Simulation summary

Calculations on V₈O (vanadium oxide) (P4₂/mnm) with r2SCAN yield a volume of 12.4 Å³/atom.

With r2SCAN, we obtain for NaGaTe2 (I4/mcm) a volume of 29.1 Å³/atom.

With B3LYP, we obtain for Cu₂Se₃ (copper selenide) (Fdd2) a volume of 24.9 Å³/atom.

With r2SCAN+rVV10, we obtain for Zn₂TaN₃ (zinc tantalum nitride) (Cmc2₁) a volume of 12.5 Å³/atom.

When NdVO3 (Pm-3m) is measured, the volume is 11.77 Å³/atom (diffraction). Calculations on NdVO₃ (neodymium vanadium oxide) (P2₁/m) with r2SCAN+U yield a volume of 11.9 Å³/atom.

As measured, KPt2S3 (R-3m) has a volume of 22.63 Å³/atom (diffraction). With r2SCAN, we obtain for KPt₂S₃ (potassium platinum sulfide) (R3̄m) a volume of 23.2 Å³/atom.

With r2SCAN, we obtain for Hf₂Ti₂C₃ (hafnium titanium carbide) (R3̄m) a volume of 13.0 Å³/atom.

With HSE06+D3, we obtain for SiTe₂ (I4̄2d) a volume of 30.6 Å³/atom.

With r2SCAN, we obtain for Y₂ZnO₂ (yttrium zinc oxide) (I4/mmm) a volume of 18.1 Å³/atom.

As measured, KInBr4 (Pnna) has a volume of 35.49 Å³/atom (diffraction). With HSE06, we obtain for KInBr4 (Pnna) a volume of 38.7 Å³/atom.

Experiment gives ScAlO3 (Pnma) a volume of 9.30 Å³/atom (diffraction). Calculations on ScAlO3 perovskite (Pnma) with r2SCAN yield a volume of 9.3 Å³/atom.

With r2SCAN, we obtain for half-Heusler MgLiSb a volume of 24.3 Å³/atom.

Calculations on Ba₂GdWO₆ (barium gadolinium tungsten oxide) (Fm3̄m) with r2SCAN yield a volume of 15.2 Å³/atom.

Calculations on the Nb-Mo compound NbMo₄ (C2/m) with r2SCAN yield a volume of 16.0 Å³/atom.

Calculations on chalcopyrite GaLiTe₂ with HSE06 yield a volume of 30.0 Å³/atom.

Calculations on Cu2Al2Se3S (C2) with HSE06 yield a volume of 21.1 Å³/atom.

With r2SCAN+rVV10, we obtain for GaAl2N3 (Cmc21) a volume of 10.7 Å³/atom.

Calculations on the Ca-Zn compound CaZn₅ (P6/mmm) with r2SCAN yield a volume of 17.0 Å³/atom.

Calculations on CdSnSb2 (I-42d) with r2SCAN+rVV10 yield a volume of 34.4 Å³/atom.

In the lab, Bi12GeO20 (I23) shows a volume of 15.82 Å³/atom (diffraction). With r2SCAN, we obtain for Bi₁₂GeO₂₀ (I23) a volume of 16.0 Å³/atom.

Experimentally, YbSn3 (Pm-3m) has a volume of 28.72 Å³/atom (diffraction). With r2SCAN, we obtain for YbSn3 (Pm-3m) a volume of 25.7 Å³/atom.

With r2SCAN+U, we obtain for CaMnTi₂O₆ (calcium manganese titanium oxide) (P4₂mc) a volume of 10.8 Å³/atom.

Calculations on Y₄ZnS₃ (yttrium zinc sulfide) (I4/mmm) with r2SCAN yield a volume of 22.1 Å³/atom.

In experiments on Y2SrO4 (Pnma), the volume is 14.58 Å³/atom (diffraction). With r2SCAN, we obtain for CaFe2O4-type Y₂SrO₄ a volume of 14.6 Å³/atom.